Calculated properties

Experimentally, FeCo (Pm-3m) has a volume of 11.66 Å³/atom (diffraction). At the PET-OMat-S (machine-learned potential) level, B2 FeCo in Pm-3m shows a volume of 11.5 Å^3/atom.

At the HSE06 level, Sr5Cu in P4/mmm shows an enthalpy of formation of 0.04 eV atom⁻¹.

According to PBEsol, monoclinic PbHgTe2 in C2/m ((010) plane strained biaxially by -1.6%) has a volume of 29.8 Å^3/atom.

According to CHGNet 0.3.0 (machine-learned potential), orthorhombic In2SnGeGa2Se6 in Amm2 ((001) plane strained biaxially by +2.25%) has a volume of 25.8 Å^3/atom.

At the SCAN level, hexagonal Pd2Au3In3 in P-62m shows a calculated E_gap of 0.00 eV.

When CuFeS2 (tetragonal, I-42d) is measured, the formation enthalpy is -190.4 kJ/mol (298 K). At the MS0 level, tetragonal copper iron sulfide (CuFeS2) in P-4m2 (remark: doubtful) shows an enthalpy of formation of -0.20 eV atom⁻¹.

According to PET-MAD-S 1.6+D3(BJ) (machine-learned potential), In2AlGaSe6 in R3m (+0.75% uniaxial strain along [11-20]) has a volume of 25.4 Å^3/atom.

At the HSE06 level, rhombohedral Li2SiWO6 in R3 shows an elastic stiffness coefficient c33 of 133.3 GPa, an elastic stiffness coefficient c44 of 19.90 GPa, a νH of 0.302, an aggregate compressional wave velocity VP of 5.572 km s⁻¹, a polycrystalline transverse sound velocity of 2.968 km s⁻¹ and a θD^el of 462.7 K.

According to PET-OMAD-S (machine-learned potential), monoclinic Ca2Pt2GaSn3 in Cm has a bulk modulus B0 of 71 GPa.

According to LDA, tetragonal AgAlGeSe4 in I-4 has a bulk modulus B0 of 44 GPa.

According to MACE-MPA-0 (machine-learned potential), monoclinic In3PbBi in P21/m (remark: doubtful) has an enthalpy of formation of 0.01 eV atom⁻¹.

At the PET-OMat-S (machine-learned potential) level, monoclinic InGa6P4Sb3 in Cm shows a polycrystalline shear modulus in the Voigt-Reuss-Hill approximation of 33.23 GPa, a polycrystalline Young's modulus (Hill) of 82.94 GPa, a νH of 0.248, a Vickers hardness (empirical model) of 5.018 GPa, an aggregate compressional wave velocity VP of 4.539 km s⁻¹ and a polycrystalline transverse sound velocity of 2.628 km s⁻¹.

At the PET-OMAD-S (machine-learned potential) level, tetragonal Cs2Cd2SbBi in P4mm shows a frequency of the lowest Γ-point optical mode (negative values denote imaginary frequencies) of 32.29 1/cm.

At the HSE06 level, monoclinic Ag2B2S2TeSe in C2 shows a calculated E_gap of 1.98 eV.

At the r2SCAN+SOC level, tetragonal Fe3Al5 in P4/mmm (remark: doubtful: the average over energy may be far from the value at the Fermi level itself, and can even change the other way) shows a DOS within ~0.2 eV of EF of 0.551 states/eV per atom.

At the PBEsol level, rhombohedral Hg2Mg3SSe4 in R3m shows an enthalpy of formation of -0.81 eV atom⁻¹.